DFT results

Calculations on Pd3Se4 (space group C2/m) with r2SCAN yield a calculated bandgap of 0.00 eV. Calculations on orthorhombic Mg2 S2 Se3 Zn3 (space group Imm2) (+2% biaxial strain parallel to (010)) with vdW-DF2 yield a calculated bandgap of 1.70 eV. With SOGGA, we obtain for MnFe5Ni2 (space group I4/mmm) a calculated bandgap of 0.00 eV. With DD-RSH-CAM, we obtain for orthorhombic Al5 As3 P1 Sb1 (space group Imm2) (Imm2 atomic arrangement with 20% mixed pairs) a calculated bandgap of 1.78 eV. Calculations on triclinic C5H5BrNO4Re (space group P-1) (1 GPa) with r2SCAN+D3(BJ) yield a calculated bandgap of 3.26 eV. Calculations on orthorhombic Cd2 Hg3 S2 Te3 (space group Imm2) (4.5 GPa) with PBEsol yield a calculated bandgap of 0.00 eV. With HSE06, we obtain for CuAsSe4 (space group C2/m) (+3.6% shear strain between [100] and [010]) a calculated bandgap of 0.00 eV. Calculations on tetragonal Cd1 Ga2 O4 (space group P-42m) with DD-r2SCANH yield a calculated bandgap of 4.09 eV. In experiments on Cd1 Ga2 O4 (Fd-3m), the band gap is 3.5 eV (powder, diffuse reflectance). Calculations on orthorhombic As8 In1 Pb1 Si2 Zn4 (space group Amm2) (uniaxial [010] strain of +1%) with r2SCAN yield a calculated bandgap of 0.00 eV. Calculations on orthorhombic Hg1 Mg2 Se4 Sn1 (space group Pmm2) with PBEsol yield a calculated bandgap of 0.00 eV. Calculations on orthorhombic Al4 Au3 Ir1 Ta4 (space group Amm2) (10 GPa) with LDA yield a calculated bandgap of 0.00 eV. With B1WC, we obtain for NaNbS2 (space group P-6m2) (-3% biaxial strain in the (0001) plane, other dimensions held) a calculated bandgap of 1.29 eV.